[r2SCAN] KYbSiS4 (space group P21): shear modulus = 16.1 GPa, Young's modulus = 40.3 GPa, Poisson ratio = 0.25, density = 3.54 g/cm³, hydrostatic bulk modulus = 25.2 GPa, universal anisotropy index = 1.2 [measured: KYbSiS4 (monoclinic): density 3.621 g/cm³ (single crystal, calculated from X-ray cell, X-ray diffraction)]
[r2SCAN] ordered Ta₀.₅Nb₁.₅Ni (space group Fmm2, #42): shear modulus = 72.6 GPa, Young's modulus = 195 GPa, Poisson ratio = 0.35, density = 10.3 g/cm³, hydrostatic bulk modulus = 210 GPa, universal anisotropy index = 0.25
[r2SCAN] pyrochlore dysprosium dititanate: shear modulus = 113 GPa, Young's modulus = 287 GPa, Poisson ratio = 0.27, density = 6.90 g/cm³, hydrostatic bulk modulus = 208 GPa, universal anisotropy index = 0.02 [measured: density 6870 kg/m³, bulk modulus 197 GPa (single crystal, resonant ultrasound spectroscopy)]
[r2SCAN] monoclinic AlNbO4 (space group C2/m): shear modulus = 66.6 GPa, Young's modulus = 178 GPa, Poisson ratio = 0.33, density = 4.31 g/cm³, hydrostatic bulk modulus = 179 GPa, universal anisotropy index = 0.22
[r2SCAN+rVV10] C₁₁H₉ClCuN₉ (space group P2₁/m, #11): shear modulus = 7.3 GPa, Young's modulus = 19.2 GPa, Poisson ratio = 0.32, density = 1.95 g/cm³, hydrostatic bulk modulus = 16.4 GPa, universal anisotropy index = 5.6
[r2SCAN] Ru₂WAl (space group P4/mmm, #123): shear modulus = 137 GPa, Young's modulus = 351 GPa, Poisson ratio = 0.29, density = 12.3 g/cm³, hydrostatic bulk modulus = 273 GPa, universal anisotropy index = 0.44
[r2SCAN+rVV10] Ba3CrS5 (space group P63/mcm): shear modulus = 28.2 GPa, Young's modulus = 71.0 GPa, Poisson ratio = 0.26, density = 4.72 g/cm³, hydrostatic bulk modulus = 49.2 GPa, universal anisotropy index = 0.06
[r2SCAN+U] BiNi₂O₄ (space group Fd-3m, #227): shear modulus = 30.6 GPa, Young's modulus = 86.4 GPa, Poisson ratio = 0.41, density = 7.67 g/cm³, hydrostatic bulk modulus = 158 GPa, universal anisotropy index = 0.31
[r2SCAN+rVV10] C₁₄H₂₄Br₃CoN₄ (space group P-1, #2): shear modulus = 8.4 GPa, Young's modulus = 21.5 GPa, Poisson ratio = 0.28, density = 2.11 g/cm³, hydrostatic bulk modulus = 13.9 GPa, universal anisotropy index = 2.3
[r2SCAN+rVV10] C₁₄H₁₈Ag₂Br₄N₂ (space group P2₁/c, #14): shear modulus = 3.8 GPa, Young's modulus = 10.5 GPa, Poisson ratio = 0.36, density = 2.57 g/cm³, hydrostatic bulk modulus = 12.0 GPa, universal anisotropy index = 2.6
[r2SCAN] Ba₂NiRuGa₆ (space group R-3m, #166): shear modulus = 39.1 GPa, Young's modulus = 100 GPa, Poisson ratio = 0.28, density = 6.60 g/cm³, hydrostatic bulk modulus = 75.8 GPa, universal anisotropy index = 1.3
[r2SCAN+rVV10] Rb₂CuAuS₂ (space group C2/m, #12): shear modulus = 8.2 GPa, Young's modulus = 21.7 GPa, Poisson ratio = 0.33, density = 4.48 g/cm³, hydrostatic bulk modulus = 18.0 GPa, universal anisotropy index = 2.4
[r2SCAN] Ni5AuSe8 (space group F-43m): shear modulus = 25.3 GPa, Young's modulus = 69.1 GPa, Poisson ratio = 0.36, density = 7.11 g/cm³, hydrostatic bulk modulus = 84.9 GPa, universal anisotropy index = 0.20
[r2SCAN] Ca₂TaNbN₄ (space group P2/m, #10): shear modulus = 153 GPa, Young's modulus = 368 GPa, Poisson ratio = 0.21, density = 7.06 g/cm³, hydrostatic bulk modulus = 209 GPa, universal anisotropy index = 0.09
[r2SCAN+U] CuMnIrO₆ (space group C2/c, #15): shear modulus = 69.1 GPa, Young's modulus = 179 GPa, Poisson ratio = 0.29, density = 7.41 g/cm³, hydrostatic bulk modulus = 136 GPa, universal anisotropy index = 1.2
[r2SCAN] Ba₂Ru₂P₂N (space group C2/m, #12): shear modulus = 45.6 GPa, Young's modulus = 116 GPa, Poisson ratio = 0.27, density = 6.40 g/cm³, hydrostatic bulk modulus = 82.6 GPa, universal anisotropy index = 0.52
[r2SCAN] Co2TiIn (space group Fm-3m): shear modulus = 90.3 GPa, Young's modulus = 225 GPa, Poisson ratio = 0.25, density = 8.30 g/cm³, hydrostatic bulk modulus = 149 GPa, universal anisotropy index = 0.22
[r2SCAN] BaIrSnGe2 (space group I4mm): shear modulus = 43.7 GPa, Young's modulus = 112 GPa, Poisson ratio = 0.29, density = 8.56 g/cm³, hydrostatic bulk modulus = 87.1 GPa, universal anisotropy index = 0.03
[r2SCAN] monoclinic Cu2GeS3 (space group Cc): shear modulus = 37.0 GPa, Young's modulus = 96.5 GPa, Poisson ratio = 0.30, density = 4.48 g/cm³, hydrostatic bulk modulus = 82.1 GPa, universal anisotropy index = 0.80 [measured: density 4.413 g/cm³ (monoclinic, calculated from X-ray cell)]
[r2SCAN+rVV10] Ca₄BiSbO (space group I4mm, #107): shear modulus = 34.5 GPa, Young's modulus = 84.2 GPa, Poisson ratio = 0.22, density = 4.68 g/cm³, hydrostatic bulk modulus = 49.1 GPa, universal anisotropy index = 0.26
[r2SCAN] Zr4NiP (space group P4/mcc): shear modulus = 51.9 GPa, Young's modulus = 138 GPa, Poisson ratio = 0.33, density = 6.78 g/cm³, hydrostatic bulk modulus = 131 GPa, universal anisotropy index = 1.0
[r2SCAN] Sr₃Zn₂Ge₂ (space group C2/m, #12): shear modulus = 23.2 GPa, Young's modulus = 58.2 GPa, Poisson ratio = 0.25, density = 4.69 g/cm³, hydrostatic bulk modulus = 38.0 GPa, universal anisotropy index = 0.55
[r2SCAN] LaYNi₂B₂N₂ (space group P4mm, #99): shear modulus = 86.2 GPa, Young's modulus = 222 GPa, Poisson ratio = 0.29, density = 6.70 g/cm³, hydrostatic bulk modulus = 173 GPa, universal anisotropy index = 0.34
[r2SCAN] BaAl₂GeSi (space group P3m1, #156): shear modulus = 38.8 GPa, Young's modulus = 95.4 GPa, Poisson ratio = 0.23, density = 3.95 g/cm³, hydrostatic bulk modulus = 58.7 GPa, universal anisotropy index = 0.57